Computed values

A Ru atom occupying a Rh lattice site (11-fold site) in ScRh<sub>6</sub>P<sub>4</sub> (P-6) (substitution level 1/18) was studied in GGA-PBEsol, where its electronic density of states near the Fermi level (within about 0.4 eV) equals 0.478 states/eV per atom. Within GGA-PBEsol, the (110) surface of InGaAs2 (I-42d) (8.3 Å film) is found to have an ionisation energy of 4.95 eV. a (10-10)-oriented MgY<sub>4</sub>Zn<sub>2</sub>Al surface (R-3m) (slab thickness = 5.9 Å) was studied in PET-OMat-S (machine-learned potential), where its surface energy σ equals 1.02 J m⁻². Ta<sub>4</sub>MnSi (P4/mcc) was studied in GGA-PBEsol, where its electronic density of states near the Fermi level (within about 0.4 eV) equals 1.009 states/eV per atom, its G<sub>H</sub> equals 87.75 GPa, its aggregate Young's modulus Y (VRH) equals 232.1 GPa, its single-crystal elastic constant C11 equals 334.8 GPa, its single-crystal elastic constant C12 equals 161.8 GPa and its single-crystal elastic constant C13 equals 168.0 GPa. Within PET-OMat-S (machine-learned potential), CaCu<sub>2</sub>In (Pmma) is found to have a compression modulus of 56 GPa. Within DD-r2SCANH, a Cd atom occupying a Sr lattice site in scheelite-type strontium molybdate (I4<sub>1</sub>/a) (substitution level 1/4) is found to have a computed maximum bandgap in the neighbourhood of the Fermi energy of 6.128 eV and a computed electronic gap between occupied and empty levels of 6.128 eV. a (110)-oriented ScPdAg surface (I4mm) (slab thickness = 9.7 Å) was studied in r²SCAN (remark: doubtful), where its electronic density of states near the Fermi level (within about 0.2 eV) equals 0.539 states/eV per atom. Within HSE03, YPdAs<sub>2</sub> (C2/m) is found to have an electronic density of states near the Fermi level (within about 0.4 eV) of 0.499 states/eV per atom. Experimentally, undoped Bi4Si3O12 (I-43d) has an optical gap of 4.35 eV (single crystal, transmission cut-off wavelength). Within HSE, an Ag atom occupying a Si lattice site in bismuth orthosilicate (I-43d) (substitution level 1/6) is found to have a computed maximum bandgap in the neighbourhood of the Fermi energy of 2.844 eV, a computed electronic gap between occupied and empty levels of 0.000 eV, a total magnetic moment per cell of 1 Bohr magnetons and a maximum site-projected spin moment of 0.072 Bohr magnetons. Within PET-OMat-S (machine-learned potential), the (110) surface of SrLaCoH6 (F-43m) (7.7 Å film) is found to have a surface energy σ of 0.59 J m⁻². Within HSE, HfZr<sub>5</sub>TiN<sub>7</sub> (Cm) is found to have an electronic density of states near the Fermi level (within about 0.4 eV) of 0.291 states/eV per atom. A Sn atom occupying a Ge lattice site (9-fold site) in WCoGe (P31m) (substitution level 1/9) was studied in r²SCAN, where its electronic density of states near the Fermi level (within about 0.4 eV) equals 0.651 states/eV per atom, its degree of spin polarisation around E<sub>F</sub> equals -26.55 %, its total magnetic moment per cell equals 14.11 Bohr magnetons and its maximum site-projected spin moment equals 1.204 Bohr magnetons.